Computed values

VOF (Pmmn, orthorhombic) by r2SCAN+rVV10 => atomic volume 10.7 Å³ per atom
CsCuMgF6 (Imma) by PBE => atomic volume 15.6 Å³ per atom
Sn3Se4 (Pbam, orthorhombic) by PBE => atomic volume 30.2 Å³ per atom
Pd4Se (P-421c, tetragonal) by PBE => atomic volume 16.2 Å³ per atom
BaPbSb2 (P4/mmm, tetragonal) by optB86b-vdW => atomic volume 31.5 Å³ per atom
Co2P3O10 (P21, monoclinic) by r2SCAN+U => atomic volume 11.4 Å³ per atom
Zr6CoCd2 (P-62m, hexagonal) by PBE => atomic volume 21.3 Å³ per atom
orthorhombic La2CoO4 (Cmce) by r2SCAN => atomic volume 13.8 Å³ per atom [measured: volume 13.50 Å³/atom (diffraction)]
KNaTi2O4 (R-3m, rhombohedral) by r2SCAN => atomic volume 11.6 Å³ per atom
Nb6C3Te5 (P31m, trigonal) by PBE => atomic volume 22.2 Å³ per atom
Mn3AlH (P4mm, tetragonal) by r2SCAN => atomic volume 11.1 Å³ per atom
hafnon (HfSiO4) by PBE0 => atomic volume 10.8 Å³ per atom [measured: volume 10.73 Å³/atom (diffraction)]
Sr2InWO6 (P21/c, monoclinic) by r2SCAN+U => atomic volume 13.3 Å³ per atom
Cu3CrF12 (R-3c, rhombohedral) by r2SCAN+U => atomic volume 11.0 Å³ per atom
La6Hg3Sb8 (C2, monoclinic) by r2SCAN+rVV10 => atomic volume 30.0 Å³ per atom
BaAl2Ge2 (I4/mmm, tetragonal) by PBE => atomic volume 23.8 Å³ per atom [measured: volume 23.56 Å³/atom (diffraction)]
KLi2Bi (Fm-3m, cubic) by PBE => atomic volume 25.1 Å³ per atom
KVCl2F2 (P4/mbm, tetragonal) by r2SCAN+U => atomic volume 20.4 Å³ per atom
Ca3MgCo2Ni6 (R3m) by r2SCAN => atomic volume 14.8 Å³ per atom
AcMnC (P4/nmm) by r2SCAN => atomic volume 19.9 Å³ per atom
NiMn2O4 (P4122, tetragonal) by HSE06 => atomic volume 10.5 Å³ per atom [measured: NiMn2O4 (Fd-3m): volume 10.77 Å³/atom (diffraction)]
MgBe5SiC4 (P-42m, tetragonal) by r2SCAN => atomic volume 8.4 Å³ per atom
MgTe (F-43m) by r2SCAN => atomic volume 33.8 Å³ per atom [measured: MgTe (P63mc): volume 32.42 Å³/atom (diffraction)]
CaFePH (P4/nmm, tetragonal) by r2SCAN => atomic volume 14.7 Å³ per atom
Mg2MnN2 (C2/m, monoclinic) by r2SCAN => atomic volume 11.8 Å³ per atom
Li3Co2Fe2O8 (C2/m, monoclinic) by r2SCAN+U => atomic volume 9.1 Å³ per atom
PtIn4 (I41/amd) by PBE => atomic volume 25.4 Å³ per atom
NaGaH3 (P21/c, monoclinic) by r2SCAN => atomic volume 14.2 Å³ per atom
BaFeO2 (I4/mmm, tetragonal) by r2SCAN+U => atomic volume 16.0 Å³ per atom
LiYNi4B4 (C2, monoclinic) by r2SCAN => atomic volume 11.3 Å³ per atom
BaZnGe (Pnma, orthorhombic) by r2SCAN => atomic volume 25.1 Å³ per atom [measured: BaZnGe (P63/mmc): volume 27.68 Å³/atom (diffraction)]
Na2Mn3O7 (P-1, triclinic) by r2SCAN+rVV10 => atomic volume 11.1 Å³ per atom [measured: volume 11.43 Å³/atom (diffraction)]